Computed values

- triclinic La2W2O9 [#2]: MACE-MPA-0+D3(BJ) (machine-learned potential) atomic volume 13.7 Å3/atom [measured: volume 13.37 Å³/atom (293 K, diffraction)]
- rhombohedral CsBrF6 [#166]: r²SCAN formation energy -1.63 eV atom⁻¹
- hexagonal Cr2ZnB [#194]: GGA-PBEsol atomic volume 11.1 Å3/atom
- cubic Ti6AuPd [#200]: r²SCAN electron-phonon mass enhancement parameter λ 0.449, average distance an electron travels between collisions at 300 K 2.793 nm
- Mg6SSe5 [C2/m]: HSE calculated bandgap 2.79 eV
- orthorhombic Ba2PtO4 [#65]: SevenNet-l3i5 (machine-learned potential) formation energy -1.67 eV atom⁻¹
- tetragonal NbVF6 [#139]: GGA-PBEsol cell parameter a 5.642 Å, unit-cell edge length c 7.915 Å, density 3.398 g/cm3, mean nearest-neighbour distance 1.980 Å
- NiCuTe [P4/nmm]: GGA-PBEsol intrinsic resistivity at 300 K 24.4 μΩ·cm
- tetragonal Zn4SeSPo2 [#82], +3% uniaxial strain along [110], other dimensions held: GAM strain energy per atom 4.436 meV per atom, stress along the uniaxial loading direction (positive for tension) 1.798 GPa
- orthorhombic BaSr2CaO4 [#65], -0.8% biaxial strain in the (001) plane: r²SCAN strain energy per atom 1.251 meV per atom, average of the two in-plane principal stresses (tension taken as positive) -1.470 GPa
- Zr3NiAuCuAl3 [P-6]: SCAN (remark: doubtful: it includes the strain energy of another functional's geometry) formation energy -0.77 eV atom⁻¹
- cubic SrTiF6 [#225]: GGA-PBEsol atomic volume 19.5 Å3/atom